{"compound": "In5As3Sb2", "space_group": "I-4m2", "system": "(100) surface, 8.9 Å film", "method": "PET-OMAD-S (machine-learned potential)", "E_surf [J m-2]": 0.46}
{"compound": "rock-salt NTi", "space_group": "Fm-3m", "system": "P_N center, site fraction 1/16", "method": "MACE-MPA-0 (machine-learned potential)", "substitutional energy [eV]": 2.61}
{"compound": "CdPb3Te4", "space_group": "C2/m", "method": "HSE06@PBE", "computed bandgap energy [eV]": 0.57}
{"compound": "C40 NbSi2", "space_group": "P6222", "system": "(0001) surface, 6.6 Å film", "method": "DFT-LDA", "remark": "doubtful: it includes the strain energy of another functional's geometry", "E_surf [J m-2]": 2.58}
{"compound": "zinc-blende AsGa (110)", "system": "film 10.2 angstroms in thickness", "method": "GGA-PBE", "mean NN distance [Å]": 2.482, "separation of the film's two opposite outermost atomic planes [Å]": 8.626, "shortest nearest-neighbor distance [Å]": 2.463}
{"compound": "Te2W", "system": "two-dimensional (2D) nanosheet", "method": "HSE", "computed largest energy gap near the Fermi level [eV]": 1.738, "computed gap between the highest occupied and lowest unoccupied levels [eV]": 1.738}
{"compound": "rock-salt CsCl", "space_group": "Fm-3m", "system": "(110) surface, 9.8 Å film", "method": "DFT-LDA", "electron affinity (EA) [eV]": 1.58}
{"compound": "chalcopyrite MgN2Si", "method": "PBE+D3", "computed largest energy gap near the Fermi level [eV]": 3.536, "computed gap between the highest occupied and lowest unoccupied levels [eV]": 3.536, "measured": "MgN2Si (wurtzite-type superstructure, orthorhombic, Pna21): band gap = 5.6 eV (powder, X-ray absorption and emission spectroscopy)"}
{"compound": "VSeTe", "space_group": "P-3m1", "system": "sheet, 2 layers", "method": "rev-vdW-DF2", "WF [eV]": 5.03}
{"compound": "AlGa3In2Sb6", "space_group": "P31m", "method": "r²SCAN", "highest zone-center phonon frequency of the computed cell [cm^-1]": 311.0}
{"compound": "ordered Ge0.3Si0.7", "space_group": "Imm2", "system": "V_Ge^× center (site 1 of 2), 30-atom supercell, Si-rich conditions", "method": "GGA-PBEsol", "energy of formation [eV]": 3.42}
{"compound": "GeNiPdSi (100)", "space_group": "Pmn2_1", "system": "film 10.3 angstroms in thickness", "method": "r²SCAN", "density of states within about 0.2 eV of the Fermi energy [states/eV per atom]": 0.346}
{"compound": "MoSeTe", "space_group": "R3m", "system": "two-dimensional (2D) nanosheet, 3L", "method": "PBE+D3(BJ)", "mean NN distance [Å]": 2.595, "vertical height h between the lowest and highest atoms [Å]": 16.59, "average interlayer distance d [Å]": 6.551}
{"compound": "MgNiO2 (11-20)", "space_group": "R-3m", "system": "film 7.5 angstroms in thickness", "method": "DFT-LDA", "maximum atom-resolved spin moment [μB]": 1.469}
{"compound": "ZrHf2C3", "space_group": "C2/m", "method": "GGA-PBEsol", "density of states within about 0.4 eV of the Fermi energy [states/eV per atom]": 0.151}
{"compound": "ordered Si0.25Ge0.75C", "space_group": "Pm-3m", "method": "GGA-PBE", "remark": "doubtful", "density of states within about 0.4 eV of the Fermi energy [states/eV per atom]": 0.312}